Calculations on Ba3N in Cmme with HSEsol+SOC yield a calculated energy band gap of 0.00 eV. As measured, Ba3N (P63/mcm) has a band gap of 0 eV (metallic, no gap). With PET-OMat-S (machine-learned potential), we obtain for AlMoN<sub>2</sub> in P-3m1, #164 a compression modulus of 289 GPa. Calculations on Cu2MnHfS4 in Fmm2 with HSE06 hybrid DFT yield an average electron effective mass of 0.61 mₑ. Calculations on Sc<sub>2</sub>Ta<sub>2</sub>BC<sub>2</sub> in P1, #1 with r2SCAN meta-GGA yield a DOS within ~0.4 eV of E<sub>F</sub> of 0.362 states/eV per atom. Calculations on SrPt<sub>4</sub>Bi<sub>6</sub> in C2/c, #15 with DFT (PBEsol) yield a volume of 26.8 A^3/atom. Calculations on MnCdNi<sub>2</sub> in I4/mmm, #139 with HSE12s yield a calculated energy band gap of 0.00 eV. Calculations on Sc<sub>2</sub>SbPO<sub>6</sub> in R3m, #160 with DFT (PBEsol) yield a polycrystalline transverse sound velocity of 2.710 km s⁻¹ and a θ<sub>D</sub> from the mean sound velocity of 373.2 K. Calculations on InCrGaF<sub>6</sub> in C2, #5 with r2SCAN meta-GGA yield a θ<sub>D</sub> from the mean sound velocity of 223.2 K. With HSE06+D3(BJ), we obtain for C<sub>2</sub>H<sub>2</sub>N<sub>4</sub>O<sub>12</sub> in P2<sub>1</sub>/c, #14 (-2.4% biaxial strain in the (010) plane) a calculated energy band gap of 5.88 eV. Calculations on C18Br6 in Fdd2 with SevenNet-l3i5+D3(BJ) (machine-learned potential) (remark: without LO-TO splitting) yield an ω<sub>max</sub>(Γ) of 2100 1/cm. Calculations on HfZr<sub>3</sub>SnO<sub>10</sub> in R3m, #160 with DFT (PBEsol) yield a directionally averaged hole effective mass (harmonic mean) of 0.865 mₑ. With DFT (PBEsol), we obtain for Y2Co4SiGe in Amm2 (spins alternating (110) planes) a volume of 15.2 A^3/atom.